Computed values

r2SCAN predicts that EuGe2-type strontium digermanide has an energy of cohesion of 3.75 eV per atom. PBE0 gives L21 Ni2ZrAl a net magnetic moment μ of 0.00 μB per atom. revTPSS gives vaesite (nickel disulfide) (remark: in its own antiferromagnetic order) a net magnetic moment μ of 0.00 μB per atom. PBE0 predicts that orthorhombic neodymium gallate has an a-axis length of 5.531 Å, a unit cell dimension b of 7.711 Å and a cell length c of 5.417 Å. In experiments on it, a = 3.841 Å (perovskite, pseudocubic lattice parameter, on the paper's own axes). optB88-vdW gives magnesiochromite (magnesium chromite) an average volume per atom of 10.4 Å^3/atom. In experiments on it, the volume is 10.33 Å³/atom (diffraction). PBEsol predicts that Bi12TiO20 [I23, cubic] has a C33 of 124 GPa, a C44 of 25.3 GPa and a C66 of 25.3 GPa. In experiments on it, the C44 is 24 GPa (295 K). PBE0 gives Pb5S2I6 [C2/m, monoclinic] an a-axis length of 14.930 Å, a unit cell dimension b of 4.487 Å, a cell length c of 14.908 Å and a unit-cell angle β of 98.79 degrees. When it is measured, a = 14.338, b = 4.437, c = 14.552 Å (single crystal, single-crystal X-ray diffraction, on the paper's own axes). revPBE+D3 predicts that LaFe4Sb12 [Im-3] has an average volume per atom of 21.5 Å^3/atom. LAK gives antifluorite magnesium germanide [Fm-3m, cubic] a longitudinal sound speed of 6.29 km/s, a shear wave velocity of 4.05 km/s and a T_D of 475 K. In the lab, Mg2Ge (Fm-3m) shows a Debye temperature of 492 K (from elastic constants measured by sound velocities at 80-300 K). RPBE predicts that hcp cobalt [P63/mmc, hexagonal] has a net magnetic moment μ of 1.65 μB per atom. Measurements on Co (P63/mmc) find a saturation moment per atom of 1.7 μB (0 K). r2SCAN predicts that cubic CaZrO3 [Pm-3m] has a heat of formation of -3.40 eV per atom. In the lab, CaZrO3 (Pnma) shows a formation enthalpy of -1776 kJ/mol (powder, 298.15 K, hydrofluoric acid solution calorimetry). PBE0 gives VOCl (vanadium(III) oxychloride) [Pmmn, orthorhombic] an average volume per atom of 18.5 Å^3/atom. Experimentally, VOCl (Pmmn) has a volume of 16.44 Å³/atom (diffraction). optB86b-vdW predicts that orthorhombic silicon disulfide has an average volume per atom of 24.2 Å^3/atom. In experiments on it, the volume is 24.96 Å³/atom (diffraction). BLYP predicts that AgIO3 [Pca21] has an average volume per atom of 18.6 Å^3/atom. Experimentally, AgIO3 (Pca21) has a volume of 15.94 Å³/atom (diffraction). RPBE predicts that rock-salt rubidium fluoride has a heat of formation of -2.57 eV per atom. Experimentally, RbF (Fm-3m) has a formation enthalpy of -132.8 kcal/mol, or -2.879 eV/atom (298 K). BEEF-vdW gives orthorhombic yttrium orthoferrite [Pnma, orthorhombic] a heat of formation of -2.48 eV per atom. HSE06+D3 predicts that Tl-2212 (Tl-2212) (remark: in its own antiferromagnetic order) has a net magnetic moment μ of 0.00 μB per atom. vdW-DF3-opt2 predicts that MnNi [P4/mmm, tetragonal] has a heat of formation of -0.16 eV per atom. r2SCAN gives double perovskite strontium yttrium tantalate an energy of cohesion of 6.74 eV per atom. PBE0 gives BiCuOSe (bismuth copper oxyselenide) [P4/nmm, tetragonal] a T_D of 265 K. Experiment gives it a Debye temperature of 243 K (298 K, from elastic constants). vdW-DF2 predicts that Bi2Hg3S2Cl8 [C2/m, monoclinic] has an average volume per atom of 29.8 Å^3/atom. Measurements on Bi2Hg3S2Cl8 (C2/m) find a volume of 26.40 Å³/atom (293 K, diffraction). PBE gives brannerite-type MgV2O6 [C2/m] (remark: it relaxed far from the starting structure) an a-axis length of 10.106 Å, a unit cell dimension b of 3.474 Å, a cell length c of 7.092 Å and a unit-cell angle β of 96.61 degrees. Experimentally, it has a = 9.279, b = 3.502, c = 6.731 Å (powder, X-ray diffraction, on the paper's own axes). revPBE+D3 gives Na2Ti3O7 [P21/m] an average volume per atom of 12.1 Å^3/atom. When it is measured, the volume is 12.16 Å³/atom (diffraction). HSE06+D3 gives FeSi-type PtAl an a-axis length of 4.805 Å. In experiments on it, a = 4.863 Å (FeSi type, powder XRD with LaB6 standard).